Simulation summary

We ran PBEsol on WTiMo2C4 [No. 25] (remark: without LO-TO splitting) and found that its top optical phonon is 673 cm⁻¹.
We ran PBEsol on La2LuSnN [P4/mmm] (remark: without LO-TO splitting) and found that its top optical phonon is 361 cm⁻¹.
We ran PET-OMat-S (machine-learned potential) on YZr5Al4 [No. 123] (remark: without LO-TO splitting) and found that its top optical phonon is 284 cm⁻¹.
We ran LDA+SOC on mercurous fluoride (HgF) [No. 139] (under 4 GPa) (remark: without LO-TO splitting) and found that its top optical phonon is 349 cm⁻¹.
We ran HSE06 on TaPd5 [No. 65] (remark: without LO-TO splitting) and found that its top optical phonon is 217 cm⁻¹.
We ran MACE-MPA-0 (machine-learned potential) on Co5Al3 [No. 229] (remark: without LO-TO splitting) and found that its top optical phonon is 373 cm⁻¹.
We ran PBEsol on Zn2Ge [No. 225] (remark: without LO-TO splitting) and found that its top optical phonon is 170 cm⁻¹.
We ran PBEsol on bixbyite gallium oxide (under 1.5 GPa) (remark: without LO-TO splitting) and found that its top optical phonon is 702 cm⁻¹. Measurements on Ga2O3 (beta, monoclinic, C2/m) at ambient pressure find a highest zone-centre phonon of 767.3 cm⁻¹ (293 K, polarized micro-Raman).
We ran MACE-MPA-0+D3(BJ) (machine-learned potential) on YSc2InN4 [No. 160] (remark: without LO-TO splitting) and found that its top optical phonon is 593 cm⁻¹.
We ran PBE0 on Ba2CdTe2F2 [No. 115] (remark: without LO-TO splitting) and found that its top optical phonon is 252 cm⁻¹.
When Mg6GeO8 [No. 225] (biaxially strained by -3% in the (001) plane) is calculated with PBEsol (remark: without LO-TO splitting), the top optical phonon is 617 cm⁻¹.
We ran r²SCAN+D3(BJ) on ScAs3Se6 [No. 160] (in the unit cell of ScSb3Se6) (remark: without LO-TO splitting) and found that its top optical phonon is 266 cm⁻¹.